Simulation summary

- HfNb3Ga2N2 [P3m1]: DFT (PBEsol) enthalpy of formation -0.91 eV atom⁻¹
- TiRhAg2 [I4/mmm]: r2SCAN meta-GGA (remark: doubtful) minimum optical phonon frequency ω_min at the Γ point (imaginary modes negative) 42.85 cm^-1
- LaTiRh2Zn [I-4m2, #119]: DFT (PBEsol) enthalpy of formation -0.59 eV atom⁻¹
- RbLiMgSe2 [I-4m2, #119]: PET-OMAD-S (machine-learned potential) minimum optical phonon frequency ω_min at the Γ point (imaginary modes negative) 54.92 cm^-1
- YRu2In2C [P4/mmm]: DFT (PBEsol) DOS within ~0.2 eV of EF 0.545 states/eV per atom, G_Hill 81.71 GPa, Hill Young's modulus EH 207.5 GPa, c11 315.9 GPa, c12 112.6 GPa, c13 87.96 GPa
- BaZnO2 (barium zincate) [Cmcm, #63]: r2SCAN meta-GGA average volume per atom 15.5 Å^3/atom [observed: BaZnO2 (P3121): volume = 17.00 Å³/atom (diffraction)]
- SrPb5Te6 [C2/m, #12], lattice fixed to that of SrCa5Te6: MS-B86bl calculated min. direct gap 1.025 eV
- MnSbO2I [P2_1/m, #11], lattice fixed to that of CdSbO2I: mTASK maximum site-projected spin moment 4.680 Bohr magnetons